When ordered In0.2Ga0.8Sb (space group No. 8) is calculated with SevenNet-l3i5 (machine-learned potential), the VRH shear modulus G is 16.31 GPa, the Hill Young's modulus EH is 40.67 GPa, the ν_VRH is 0.247, the empirically predicted hardness HV is 2.463 GPa, the polycrystalline longitudinal elastic wave velocity vl is 3.002 km/s and the aggregate shear-wave velocity VS is 1.741 km/s.
We ran DFT-PBEsol on Sr2FeCuO6 (space group Fm-3m) and found that its average volume per atom is 11.0 Å3/atom.
When the hafnium zirconium vanadium nitride HfZrVN3 (space group No. 44) ((001) biaxial strain, ε = +2%) is calculated with DFT-PBE, the total magnetic moment per atom is 0.24 μB per atom.
When octalithium stannate (space group No. 148) is calculated with DFT-PBEsol, the electron effective mass is 0.61 m_0.
When simple cubic germanium is calculated with vdW-DF-cx, the bulk modulus K is 66 GPa. As measured, Ge (Fd-3m) has a bulk modulus of 74.9 GPa (298 K).
We ran MACE-MPA-0 (machine-learned potential) on CaYScO4 (space group I4mm) and found that its ΔHf is -3.33 eV atom⁻¹.
When ordered Sn0.5Ge0.5 (space group No. 216) ((001) biaxial strain, ε = +3%) is calculated with RPBE (remark: without LO-TO splitting), the highest phonon wavenumber at q = 0 (without LO–TO splitting) is 203 1/cm.
We ran DFT (LDA) on dihydrogen monoxide (space group No. 102) and found that its average volume per atom is 5.2 Å3/atom. Experimentally, H2O (R-3) has a volume of 8.32 Å³/atom (diffraction).
When the barium zirconium niobium oxide Ba3ZrNb2O9 (space group No. 164) is calculated with DFT-PBE (remark: doubtful: it includes the strain energy of another functional's geometry), the ΔHf is -2.98 eV atom⁻¹.
When rutile PdF2 (space group P42/mnm) is calculated with DFT-PBE, the crystallographic density Dx is 5.661 g/cm3, the mean nearest-neighbour distance is 2.120 Å, the unit-cell edge length a is 4.925 Å, the lattice parameter c is 3.493 Å and the average nearest-neighbor distance at the 6-coordinate Pd site is 2.183 Å. When it is measured, the density is 5.8 g/cm³ (tetragonal) and a = 4.931, c = 3.367 Å (rutile).
We ran DFT-PBEsol on InAlPAs (space group R3m) (+2% biaxial strain in the (0001) plane) and found that its lowest Γ-point phonon frequency excluding acoustic modes (imaginary reported as negative) is 68.25 1/cm.
We ran SevenNet-0 (machine-learned potential) on CsLuC2O6 (space group C2/c) (at 10 GPa) and found that its average volume per atom is 12.4 Å3/atom.
We ran DFT (LDA) on the tantalum tungsten rhenium selenide TaW2ReSe8 (space group No. 187) and found that its DOS within ~0.4 eV of EF is 0.415 states/eV per atom, its maximum local spin moment is 0.002 Bohr magnetons and its electron spin polarization in an energy window around EF is 5.91 %.
We ran PBE+D3(BJ) on digallium triselenide (space group No. 166) and found that its average volume per atom is 21.2 Å3/atom. As measured, Ga2Se3 (Cc) has a volume of 24.56 Å³/atom (diffraction).
We ran MACE-MPA-0 (machine-learned potential) on AlB2-type yttrium diboride and found that its average volume per atom is 11.9 Å3/atom. Experimentally, it has a volume of 11.98 Å³/atom (diffraction).
When a sheet of NbMoS3Se (+0.5% biaxial strain in its plane) is calculated with DFT (LDA), the DOS within ~0.2 eV of EF is 0.561 states/eV per atom.